DFT results

Q: What does PBE give for the (001) surface of rock-salt YN [Fm-3m] (7.4 Å film)?
A: The E_surf is 1.01 J m-2.

Q: What does PBE give for V_Se (q = 0) (site 6 of 6) in ordered W0.5Mo0.5Se1.5Te0.5 [P3m1] (36-atom cell, from the pure elements) (remark: doubtful: it includes the strain energy of another functional's geometry)?
A: The formation enthalpy is 3.09 eV.

Q: What does r2SCAN+D4 give for a two-dimensional crystal of BiSbTe3 [R-3m] (2 layers)?
A: The conduction-band effective mass is 0.10 mₑ.

Q: What does GFN1-xTB (tight binding) give for ZrSi2N4 [I-42d]?
A: The volume per atom is 11.3 Å3/atom.

Q: What does r2SCAN give for V_Mg (q = 0) (site 2 of 2) in ordered Mg0.25Zn0.75O [P3m1] (48-atom cell, from the pure elements) (remark: doubtful: it includes the strain energy of another functional's geometry)?
A: The formation enthalpy is 9.10 eV.

Q: What does vdW-DF-C09 give for Hf2Zr3Si2N3 [Immm]?
A: The electronic density of states near the Fermi level (within about 0.4 eV) is 0.358 states/eV per atom.

Q: What does LDA give for Mo2N [R-3m]?
A: The electronic density of states near the Fermi level (within about 0.2 eV) is 0.557 states/eV per atom and the average electron speed at the Fermi level is 4.208 10⁵ m/s.

Q: What does revPBE+D3 give for a (11-20) film of AgAl (about 9 Å thick) (remark: doubtful)?
A: The electronic density of states near the Fermi level (within about 0.2 eV) is 0.436 states/eV per atom.

Task: estimate the PBE result for the (11-20) surface of Zn2SeTe [P3m1] (6.3 Å film).
Answer: E_surf 0.21 J m-2

Q: What does LAK give for the (001) surface of TiO2(B) [C2/m] (12.7 Å film)?
A: The valence band maximum below the vacuum level is 7.31 eV.
Measurements on TiO2 (P42/mnm) find an ionisation energy of 7.57 eV (single crystal, (001) face, UPS work function plus XPS valence-band edge).

Q: What does RPBE give for the (11-20) surface of TiSiC2 [P3m1] (9.7 Å film) (remark: doubtful: it includes the strain energy of another functional's geometry)?
A: The E_surf is 1.63 J m-2.

Task: estimate the r2SCAN result for Ge4HfSn2SiO16 [P1].
Answer: computed band gap 3.74 eV

Task: estimate the MS2 result for the (110) surface of B3 AlAs (10.0 Å film) (remark: doubtful: it includes the strain energy of another functional's geometry).
Answer: E_surf 0.90 J m-2

Task: estimate the r2SCAN result for a neutral N vacancy in BN [I-4m2] (under -2% of biaxial strain in the (001) plane, 32-atom cell).
Answer: computed largest E_g near the Fermi energy 2.711 eV and computed gap between the highest occupied and lowest unoccupied levels 0.796 eV
Measurements on undoped BN (adamantine) find a band gap of 6.5 eV (300 K).

Task: estimate the SCAN result for Pb_Sc (next to 4 S and 2 Se) in a sheet of ordered Sc2S1.5Se1.5 (1 in 8) (remark: doubtful: the moment doesn't fit the electron count, so bands are partly filled on this k-mesh).
Answer: total magnetization of the cell 0.556 μB and maximum spin magnetic moment on a single atom 0.133 μB

Task: estimate the revPBE result for Si substituting for Ga in Al3GaO6 [R3] (1 in 4).
Answer: computed largest E_g near the Fermi energy 4.365 eV and computed gap between the highest occupied and lowest unoccupied levels 0.000 eV
Experimentally, Al3GaO6 (alloy, R-3c) has a band gap of 7.88 eV (film, XPS energy-loss onset).

Task: estimate the HSE06@PBE result for a (001) surface slab of ZrSiO4 (about 8 Å thick).
Answer: electron affinity χ 2.46 eV

Task: estimate the PBEsol result for TiWSi4 [Amm2].
Answer: volume per atom 13.8 Å3/atom

Q: What does PET-OMat-S (machine-learned potential) give for Mo3Ni2 [C2/m]?
A: The volume per atom is 13.7 Å3/atom.

Task: estimate the LDA result for Ta5VC6 [C2/m].
Answer: unit cell dimension a 13.49 angstrom, unit-cell parameter b 3.093 angstrom, unit-cell edge length c 6.175 angstrom, density ρ 13.60 g/cm³, average nearest-neighbor distance ⟨d_NN⟩ 2.160 angstrom and lattice parameter β (conventional cell) 103.2 deg

Q: What does rev-vdW-DF2 give for a neutral Cr vacancy in MoCrTe4 [P-6m2] (24-atom cell)?
A: The electronic density of states near the Fermi level (within about 0.4 eV) is 0.370 states/eV per atom, the DOS spin polarization near E_F is 29.28 %, the total magnetization of the cell is 5.429 μB and the maximum spin magnetic moment on a single atom is 2.061 μB.

Task: estimate the vdW-DF-cx result for ordered Hf0.75Zr0.125Ti0.125N [Cm] (remark: doubtful: it includes the strain energy of another functional's geometry).
Answer: formation enthalpy -1.94 eV/atom

Q: What does PBE give for RuPtGeSi [P21]?
A: The formation enthalpy is -0.39 eV/atom.

Task: estimate the revPBE result for the (100) surface of HfTiN [Cmmm] (10.4 Å film).
Answer: computed band gap 0.00 eV

Q: What does r2SCAN give for the (100) surface of ordered ZnS0.6Te0.4 [C2] (13.4 Å film)?
A: The electron affinity χ is 4.04 eV.

Task: estimate the LDA result for C_N (next to 1 Ga and 3 In) in ordered In0.5Ga0.5N [P3m1] (under +0.75% of biaxial strain in the (0001) plane (on the ordered crystal's own axes), 1 in 18).
Answer: unit cell dimension a 3.349 angstrom, unit-cell edge length c 5.449 angstrom, avg. dopant–NN distance (4 neighbors) 2.058 angstrom and relative variation of the volume per atom 0.550 %

Q: What does PBE+D3(BJ) give for a two-dimensional crystal of MoSSe [P6_3mc] (4 layers)?
A: The cleaving energy is 0.66 J m-2.

Q: What does PBE give for B2 CoTi [Pm-3m]?
A: The volume per atom is 13.3 Å3/atom.

Q: What does LDA give for the (11-20) surface of MgGeN2 [R3m] (9.6 Å film)?
A: The valence band maximum below the vacuum level is 5.13 eV.

Q: What does MS2 give for HfTa2C3 [P-3m1]?
A: The electronic density of states near the Fermi level (within about 0.4 eV) is 0.255 states/eV per atom.

Task: estimate the TPSS result for I_Se in a sheet of ordered AlSe0.5S0.5 (1 in 9) (remark: doubtful: it includes the strain energy of another functional's geometry).
Answer: energy of substitution 1.96 eV

Q: What does r2SCAN give for the (111) surface of Cs2TeI6 [Fm-3m] (20.1 Å film) (remark: doubtful: it includes the strain energy of another functional's geometry)?
A: The E_surf is 0.06 J m-2.